First-principles data

crystal, space group, case, theory, remark, result, measured
K2O, "Pnma, #62", -, MACE-MPA-0 (machine-learned potential), -, shear modulus (Hill average) 11.12 GPa; Young's modulus (Hill average) 29.07 GPa; Poisson's ratio (Hill average) 0.307; longitudinal speed of sound in a polycrystal 4.083 km/s; transverse speed of sound in a polycrystal 2.155 km/s; elastic Debye temperature 256.9 K, -
LuSe2, "C2/m, #12", -, optB88-vdW, -, volume 25.5 Å³/atom, -
triclinic WCuO4, "P-1, #2", -, HSE06, not the ground state, lowest optical phonon at the zone centre (negative if imaginary) 91.25 cm⁻¹, -
CuRu7, "Cmm2, #35", -, optB88-vdW, -, density of states within about 0.2 eV of the Fermi level 0.979 states/eV per atom, -
InAsO4, Cmmm, -, SevenNet-0 (machine-learned potential), -, bulk modulus 175 GPa, -
Ba2IrH5, I4mm, -, GGA-PBEsol, -, energy of formation -0.60 eV/atom, -
FeRuRhGe, F-43m, -, HISS, -, lowest optical phonon at the zone centre (negative if imaginary) 204.9 cm⁻¹, -
Hf2SiO, "P63/mmc, #194", (0001) plane strained biaxially by +0.5%, PET-OMat-S (machine-learned potential), -, volume 14.8 Å³/atom, -
Al3NPAs, "Imm2, #44", -, LDA (VWN), -, calculated smallest direct gap 0.416 eV, -
chalcopyrite AlCuTe2, -, -, r²SCAN+D3(BJ), -, static permittivity 10.0, -
rhombohedral KIO3, -, -, SCAN+rVV10, -, volume 16.8 Å³/atom, KIO3 (P1): volume 17.76 Å³/atom (diffraction)
NiFe2W, "P4/mmm, #123", at 2.5 GPa, EAM (force field), doubtful: it relaxed to a cell whose proportions differ from the given one's by over 8%, volume 11.9 Å³/atom, -
Al4MgAs4Se, "R3m, #160", -, B3PW91, -, calculated band gap 2.54 eV, -
Zn3AuSr, "Fmm2, #42", -, HSE12+SOC, -, density of states within about 0.4 eV of the Fermi level 0.409 states/eV per atom, -
AuAg3Ca4P4, "Imm2, #44", -, PET-MAD-S 1.6 (machine-learned potential), -, shear modulus (Hill average) 36.76 GPa; Young's modulus (Hill average) 92.89 GPa; highest zone-centre vibration of the computed cell 307.2 cm⁻¹; energy of mixing from CaAuP and CaAgP in the P63/mmc structure 2.634 meV/atom; Poisson's ratio (Hill average) 0.264; longitudinal speed of sound in a polycrystal 4.629 km/s, -
ZnMgO2, "P3m1, #156", under uniaxial strain of +4.5% in the [0001] direction, r²SCAN, -, volume 12.0 Å³/atom, -
SnCdNaRbCl6, "R3, #146", -, AM05, -, calculated smallest direct gap 2.751 eV, -
full-Heusler Ru2VSi, -, at 7.5 GPa, PBEsol+DMFT, not the ground state, largest lasting moment of a d shell in the paramagnet 0.688 μB; largest instantaneous moment of a d shell 1.897 μB; mass enhancement of the quasiparticles 1.657, -
SnCdCu2STe3, "Cm, #8", at 1 GPa, HISS+SOC, -, calculated band gap 1.09 eV, -
chalcopyrite SnZnAs2, -, (001) plane strained biaxially by -0.5%, r²SCAN, -, lowest optical phonon at the zone centre (negative if imaginary) 65.47 cm⁻¹, -
Ag2Ba2IBr5, "Cm, #8", -, r²SCAN, -, density 4.755 g/cm³; mean distance to the nearest neighbour 2.835 Å; lattice constant a 14.70 Å; lattice constant b 9.982 Å; lattice constant c 4.842 Å; β of the conventional cell 91.80 °, -
TlK2AsF6, "R3, #146", -, HSE06, -, calculated band gap 5.40 eV, -
CaGeF6, "R-3, #148", -, r²SCAN, -, energy of formation -3.30 eV/atom, -
Zn2BeTe3, "Imm2, #44", -, GLLB-SC, -, calculated band gap 2.76 eV, -